Simulation summary

ThCeO$_{4}$ in R$\bar{3}$m | r2SCAN+rVV10 | formation energy from the elements: -3.91 eV atom⁻¹
Th2Sb2N in P-3m1, (0001) surface | r2SCAN | surface formation energy: 0.07 J/m2
L21 AlNi$_{2}$Sc(331) slab, treated as non-magnetic | r2SCAN | surface formation energy: 1.82 J/m2
GeSi3O8 in P3221 | r2SCAN | crystal density: 3.07 g cm⁻³ | ΔE vs. competing phases: 22 meV/atom | atomization energy per atom: 6.08 eV atom⁻¹
ScSb$_{2}$O$_{4}$Cl in P4/mmm | HSE06 | calculated min. direct gap: 2.51 eV
PuNpAs$_{2}$ in R$\bar{3}$m | r2SCAN | crystal density: 9.91 g cm⁻³ | ΔE vs. competing phases: 6 meV/atom | atomization energy per atom: 4.77 eV atom⁻¹
InTaS2 in P-6m2 | r2SCAN | cell volume per atom: 20.9 Å^3/atom
Tl2Sr3Pb2F12 in C2/m | r2SCAN | cell volume per atom: 18.6 Å^3/atom
CuNa$_{2}$H$_{3}$ in P$\bar{6}$2m | PBE | crystal density: 2.52 g cm⁻³ | ΔE vs. competing phases: 62 meV/atom | atomization energy per atom: 2.15 eV atom⁻¹
Li3La2P3 in R-3m | r2SCAN+rVV10 | magnetic moment: 0.00 μB per atom
silicon containing 10^20 Ga atoms/cm³ and 10^16 Sb atoms/cm³, heat-treated at 300 °C following growth in a 10^−1 bar hydrogen ambient at 900 °C | r2SCAN | log10 hole carrier concentration (cm-3): 20.00 | log10 of the solubility limit in cm⁻³: 20.09 | supersaturation Δμ: -0.0435 eV
wurtzite ZnS | r2SCAN | bulk modulus K: 78 GPa [experiment: bulk modulus = 80 GPa (energy-dispersive x-ray diffraction in a diamond anvil cell)]
UThSi in P4/nmm | r2SCAN | formation energy from the elements: -0.41 eV atom⁻¹
Al$_{2}$CO in I$\bar{4}$2d | HSE06+D3 | calculated bandgap: 2.80 eV
SnNaN(10$\bar{1}$0) slab in P6$_{3}$mc | r2SCAN+rVV10 | surface formation energy: 1.00 J/m2
RuBa$_{2}$H$_{6}$ in Fm$\bar{3}$m, rich: Ba | r2SCAN+rVV10 | γ of the most easily formed face in its most favorable termination at the barium-rich extreme: 0.51 J/m2
Ir$_{2}$Al$_{2}$ZnO$_{7}$ in R3m | r2SCAN | modulus of rigidity: 93 GPa | Young's modulus E: 247 GPa
LaPaO4 in P4/mmm | r2SCAN+rVV10 | magnetic moment: 0.00 μB per atom
corundum-type Ga$_{2}$O$_{3}$ | r2SCAN+rVV10 | cell volume per atom: 9.6 Å^3/atom [experiment: Ga2O3 (C2/m): volume = 10.44 Å³/atom (273 K, diffraction)]
ScRh (B$_{2}$) under conditions of rhodium richness 1 | PBE (five facets) | ⟨γ⟩: 1.71 J/m2 | proportion of the predominant facets: 47.7 % | mean value of the surface stress: 1.69 N/m
AcS in Fm-3m, (100) surface | r2SCAN+rVV10 | WF: 1.81 eV
BaIn₂GeTe₆ in I422, (110) face | r2SCAN+rVV10 | surface formation energy: 0.32 J/m2
sodium-doped CuGaO$_{2}$ with a dopant concentration of 10^20.7 cm⁻³, annealed at 400 °C after growth at 1100 °C, an anion share of 1, a copper share of 0.5 and a hydrogen partial pressure of 10^−2 bar | r2SCAN (remark: hydrogen from H2 or its compound with the anion, whichever gives it the lower chemical potential) | acceptor ionisation energy: 0.452 eV
CsCl-type AlOs(111) slab | PBE | surface formation energy: 2.46 J/m2